First-principles data

CrTiN2 (space group P4/mmm) by SevenNet-l3i5 (machine-learned potential) (remark: without LO-TO splitting) -> top zone-centre optical mode 445 1/cm
NaYS₂ (sodium yttrium sulfide) (space group R-3m) by HSE06 -> calculated VBM–CBM gap 3.32 eV [expt.: NaYS2 (R-3m): band gap = 4.01 eV (doped, band edge in photoluminescence excitation)]
B1 magnesium oxide, at 5 GPa by PBE -> εs 9.9 [expt.: MgO (cubic, Fm-3m) at ambient pressure: static permittivity = 9.65 (298 K)]
ZnGeO₃ (zinc metagermanate) (space group R32) by vdW-DF-cx -> calculated VBM–CBM gap 1.62 eV
Sn₂GeTe₃ (space group P-3m1), -2% biaxial strain in the (11-20) plane by PBEsol -> unit-cell parameter a 4.278 Å, unit-cell parameter c 10.63 Å, ρ 6.706 g/cm3, average nearest-neighbour interatomic distance 2.997 Å, shortest center-to-vertex distance in the Ge coordination polyhedron 2.924 Å, first-shell Ge bond distance (max.) 2.981 Å
HCoS2 (space group Cmcm) by PET-OMat-S (machine-learned potential) -> K0 95 GPa
CaSrBi (space group Imm2) by PET-MAD-S 1.6 (machine-learned potential) -> average volume per atom 36.2 Å3/atom
AgAuSn (space group I4/mmm) by PBEsol -> minimum optical phonon frequency ω_min at the Γ point (imaginary modes negative) 39.33 1/cm